First-principles data

With DFT-PBEsol, we obtain for PbZnTe2 (space group R-3m, rhombohedral) a volume of 28.3 Å3/atom.
With MACE-MPA-0 (machine-learned potential), we obtain for BaSrZr2S6 (space group P-6m2, hexagonal) a volume of 25.9 Å3/atom.
With PET-OMAD-S+D3(BJ) (machine-learned potential), we obtain for hexagonal InGaO3 (space group P63/mmc, hexagonal) (at 3 GPa) a volume of 11.2 Å3/atom. In experiments on InGaO3 (P63/mmc) at ambient pressure, the volume is 11.42 Å³/atom (diffraction).
Calculations on SnWO5 (space group C2) with DFT-PBEsol yield a volume of 11.9 Å3/atom.